Compound & Space group & System & expt. & Method & Remark & Result \\
\hline
Sb & Pm-3m & - & - & SCAN & - & mean Fermi speed 16.36 10⁵ m/s \\
tetragonal Ni$_{3}$Co$_{3}$FeMn & P$\bar{4}$m2, tetragonal & -2% biaxial strain in the (001) plane & - & DFT-r2SCAN & - & magnetic moment 1.7 μ_B/atom \\
trigonal Cu$_{3}$CsS$_{2}$ & P$\bar{3}$m1, trigonal & -4.5% uniaxial strain along [1-100] & - & DFT-HSE06 & - & theoretical minimum direct energy gap 2.534 eV \\
tetragonal Au$_{2}$Lu & I4/mmm, tetragonal & - & - & PET-OMat-S (machine-learned potential) & - & cell volume per atom 20 Å^3/atom \\
fluorite titanium(IV) oxide & Fm$\bar{3}$m, cubic & - & - & DFT-PBE & - & lowest optical-branch frequency at the BZ center (negative for an imaginary mode) -83.41 cm-1 \\
monoclinic ordered Ta$_{0.2}$Nb$_{0.8}$N & Cm, monoclinic & - & - & PET-MAD-S 1.6 (machine-learned potential) & - & formation energy from the elements -1.4 eV atom⁻¹ \\
CdZnS2 & R3m & -0.8% uniaxial strain along [0001] & - & HSE06@PBE & - & theoretical band gap 2.3 eV \\
tetragonal ordered Hf$_{0.5}$Ti$_{0.5}$Sn$_{0.5}$Si$_{0.5}$O$_{4}$ & I$\bar{4}$m2, tetragonal & at 12 GPa & - & DFT-r2SCAN & - & hole effective mass m$_{h}$* harmonically averaged over directions 1.425 m_0 \\
cubic GeCoSi & F$\bar{4}$3m, cubic & - & - & DFT-PBEsol & without LO-TO splitting & highest optical phonon frequency at Γ 298 cm-1 \\
CuPt-ordered GaAlAs2 & R3m & - & - & DFT-r2SCAN & without LO-TO splitting & highest optical phonon frequency at Γ 364 cm-1 \\
orthorhombic SnSr$_{2}$S$_{4}$ & Ama2, orthorhombic & -1% uniaxial strain along [100] & unstrained SnSr2S4 (Ama2): volume = 26.61 Å³/atom (diffraction) & PET-OMAD-S (machine-learned potential) & - & cell volume per atom 26 Å^3/atom \\
trigonal Y$_{2}$GaN$_{3}$ & P3m1, trigonal & - & - & DFT-PBE & - & m$_{e}$* 0.20 m_0 \\
monoclinic Hg$_{3}$S$_{2}$Se & C2, monoclinic & +2% biaxial strain in the (001) plane, other dimensions held & - & PET-OMAD-S+D3(BJ) (machine-learned potential) & - & energy relative to the unstrained structure 4.182 meV per atom; half-trace of the in-plane stress tensor (compression negative) 1.399 GPa \\
rhombohedral FePt & R$\bar{3}$m, rhombohedral & -3% biaxial strain in the (0001) plane & - & MACE-MPA-0 (machine-learned potential) & not the ground state & energy relative to the unstrained structure 28.43 meV per atom; half-trace of the in-plane stress tensor (compression negative) -11.80 GPa \\
tetragonal Ti$_{2}$HfSr$_{3}$O$_{9}$ & P4/mmm, tetragonal & -1% biaxial strain in the (100) plane & - & DFT-PBEsol & - & m$_{e}$* 0.60 m_0 \\
cubic barium metatitanate & Pm$\bar{3}$m, cubic & - & BaTiO3 (phase not stated): electron mass = 10 m_e (smallest effective mass, slightly oxygen-deficient) & DFT-PBEsol & - & m$_{e}$* 0.57 m_0 \\
molybdenum(IV) selenide & - & two-dimensional structure & - & PET-OMat-S (machine-learned potential) & - & mean 2D Young's modulus 92.92 N/m \\
WCu5 & P6322 & - & - & DFT-PBE & - & cell volume per atom 13 Å^3/atom \\
trigonal Al$_{3}$P$_{2}$As & P3m1, trigonal & - & - & DFT-r2SCAN & - & lowest optical-branch frequency at the BZ center (negative for an imaginary mode) 83.79 cm-1; direction-averaged optical dielectric constant 7.603 \\
rhombohedral ordered In$_{0.6}$Ga$_{0.4}$N & R3m, rhombohedral & - & - & PET-OMAD-S (machine-learned potential) & - & bulk modulus B 144 GPa \\
orthorhombic lutetium orthotantalate & Pnc2, orthorhombic & on the lattice of ScTaO4 & - & DFT-PBEsol & - & average nearest-neighbor distance ⟨d$_{NN}$⟩ 1.933 Å \\
monoclinic ordered Sn$_{0.5}$Si$_{0.5}$O$_{2}$ & C2, monoclinic & - & - & DFT-PBE & - & shortest O nearest-neighbour distance 1.626 Å; d$_{max}$ from O to its first coordination shell 1.979 Å \\
SrMn2Sb2O7 & R32 & - & - & DFT-r2SCAN & - & maximum spin magnetic moment on a single atom 3.780 μB \\
orthorhombic PtCo$_{5}$Fe$_{4}$ & Cmmm, orthorhombic & -0.5% uniaxial strain along [001] & - & PET-OMat-S (machine-learned potential) & - & cell volume per atom 12 Å^3/atom \\
rhombohedral Ga$_{3}$InNSb$_{3}$ & R3m, rhombohedral & - & - & PET-OMAD-S (machine-learned potential) & - & Hill-averaged shear modulus G$_{H}$ 21.20 GPa; Hill-averaged Young's modulus 57.11 GPa; C$_{11}$ 88.46 GPa; C$_{12}$ 49.75 GPa; C$_{13}$ 47.44 GPa; C$_{33}$ 93.57 GPa \\
rhombohedral ordered Cd$_{0.5}$Zn$_{0.5}$Se$_{0.5}$Te$_{0.5}$ & R3m, rhombohedral & -1.2% biaxial strain in the (10-10) plane & - & Stillinger-Weber (force field) & - & cell volume per atom 28 Å^3/atom \\
cubic elemental lithium & Fm$\bar{3}$m, cubic & - & volume = 21.35 Å³/atom (diffraction) & revPBE & - & cell volume per atom 21 Å^3/atom \\
Zn3SSeTe & P3m1 & - & - & PW91 & - & cell volume per atom 24 Å^3/atom \\
MgSnN2 & R3m & +3% biaxial strain in the (11-20) plane & - & DFT-PBEsol & without LO-TO splitting & highest optical phonon frequency at Γ 638 cm-1 \\
zinc-blende aluminium antimonide & - & +0.8% uniaxial strain along [110] & - & PET-MAD-S 1.6 (machine-learned potential) & - & lowest optical-branch frequency at the BZ center (negative for an imaginary mode) 302.5 cm-1 \\
tetragonal sodium ozonide & I4/mcm, tetragonal & - & - & DFT-PBE & - & theoretical band gap 0.0 eV \\
tetragonal scandium orthotantalate & P$\bar{4}$m2, tetragonal & - & - & DFT-PBEsol & doubtful & m$_{e}$* 0.65 m_0 \\